Computed values

1. MgRuO4, (001) film, about 8 Å thick ({101} on the underlying tetragonal axes), with S for the outermost O: DFT (r2SCAN) (remark: doubtful) work function Φ 6.09 eV
2. Hg4S2SeTe [Pmm2], neutral Hg-on-Te antisite, 32-atom cell, from the pure elements: DFT (r2SCAN) energy of formation 0.95 eV
3. CeYRh₂P₂ [No. 7]: optB88-vdW computed band-gap energy 0.00 eV
4. YTaN₂O [No. 26], neutral Y monovacancy, 40-atom cell: DFT-PBEsol computed widest gap in the density of states around E_F 1.780 eV, computed energy separation between the highest filled and lowest empty states 0.000 eV; vs observed: undoped YTaN2O (alloy, Pnma): band gap = 2.1 eV (diffuse reflectance)